First-principles data

Ni3Fe, slab model of the (111) surface, ≈8-Å-thick layer; DFT-PBEsol; work function 5.17 eV
(110)-oriented half-Heusler YPtSb surface, 9.2 Å slab; DFT-PBE; work function 3.57 eV
AgAl3 (P-6m2), (11-20) surface, 13.0 Å film; DFT-PBE; work function 4.24 eV
(100)-oriented tetragonal Al5N3As2 surface (I-4m2, no. 119), 5.3 Å slab; DFT-PBE; work function 4.13 eV
(11-20)-oriented hexagonal Co2PBr surface (P-6m2, no. 187), 4.9 Å slab; DFT-PBE; work function 5.20 eV
VSnS2Se2 (Pm), sheet, 2 layers; PBE+D3(BJ) (remark: doubtful); work function 5.57 eV
(0001)-oriented hcp Ag surface (P6_3/mmc, no. 194), 4.7 Å slab; DFT (LDA) (remark: doubtful: the k-mesh, or the interpolation on it, may be too coarse); work function 4.91 eV; vs experiment: Ag (phase not stated): work function 4.1 eV (adjusted value, contact potential)
(0001)-oriented hexagonal WPb2 surface (P6_222, no. 180), 10.2 Å slab; DFT (LDA); work function 4.28 eV
Ti2CuAl (Pmmm), (110) surface, 9.3 Å film; DFT-PBE; work function 4.29 eV
(10-10)-oriented rhombohedral Ti2CN surface (R-3m, no. 166), 3.5 Å slab; rev-vdW-DF2; work function 3.53 eV
(100)-oriented orthorhombic PtNiGe2 surface (Pmn2_1, no. 31), 7.2 Å slab; DFT-PBEsol; work function 4.77 eV
(001)-oriented B20 AuBe surface, 11.6 Å slab; PBE+SOC; work function 4.75 eV
(001)-oriented monoclinic CoNiSi2 surface (P2_1, no. 4), 13.4 Å slab; revPBE; work function 4.50 eV
(100)-oriented tetragonal HfNi2Si2 surface (I4/mmm, no. 139), 5.6 Å slab; DFT-PBEsol; work function 4.69 eV
(110)-oriented tetragonal Fe2CoNi surface (P4/mmm, no. 123), 4.1 Å slab; DFT (LDA); work function 4.85 eV
(110)-oriented orthorhombic Fe2CoCu surface (Pmmm, no. 47), 8.3 Å slab; revPBE; work function 4.65 eV
(010)-oriented orthorhombic Mo2C surface, 12.1 Å slab; DFT-PBE; work function 4.10 eV; vs experiment: Mo2C (phase not stated): work function 4.74 eV
HfTaN2 (P-6m2), (11-20) surface, 6.0 Å film; DFT (LDA); work function 4.29 eV
TiTa2 (P-3m1), (0001) surface, 14.1 Å film; DFT-PBE; work function 3.85 eV
(10-10)-oriented trigonal Sc2VN3 surface (P-3m1, no. 164), 10.7 Å slab; r²SCAN+D3(BJ); work function 2.93 eV
Nb2CN (P-3m1), (10-10) surface, 10.4 Å film; DFT-PBEsol; work function 3.62 eV
Mo (Im-3m), (110) surface, 6.7 Å film; PW91; work function 4.72 eV; vs experiment: work function 4.95 eV ((110) face)
Ag2CuIn (P3m1), (11-20) surface, 4.5 Å film; DFT-PBE; work function 4.42 eV
(001)-oriented β-FeB surface, 4.0 Å slab; DFT-r2SCAN; work function 4.71 eV; vs experiment: FeB (Pnma): work function 3.6 eV
(110)-oriented rocksalt TiC surface, 19.9 Å slab; DFT-PBE; work function 3.93 eV; vs experiment: work function 3.7 eV ((110) face)
rock-salt NbC (Fm-3m), (001) surface, 9.0 Å film; DFT-r2SCAN; work function 3.53 eV; vs experiment: NbC (Fm-3m): work function 3.8 eV
(10-11)-oriented trigonal Te surface (P3_121, no. 152), 15.8 Å slab; DFT-PBE (remark: doubtful: the cells may differ in a second way, such as a distortion that only some of them made, so their differences needn't come from the stated change); work function 4.56 eV; vs experiment: Te (P3121): work function 4.73 eV (approximate, photoelectric threshold)
GeBi2S2Te2 (R-3m), (10-11) surface, 3.5 Å film; DFT (LDA); work function 4.56 eV
Pt2Ga3, slab model of the (0001) surface, around 10 angstroms thick, outermost gallium swapped out for aluminum; DFT-PBEsol; work function 4.16 eV
1T-TiSe2, atomically thin sheet, 1 layer thick; DFT-PBEsol; work function 5.37 eV
SnBiSbTe4, neutral antisite tellurium on the bismuth sublattice in a sheet, periodic cell with 28 atoms; DFT (LDA); work function 5.03 eV
NbMoN2 (P-6m2), (11-20) surface, 7.4 Å film; AM05; work function 3.77 eV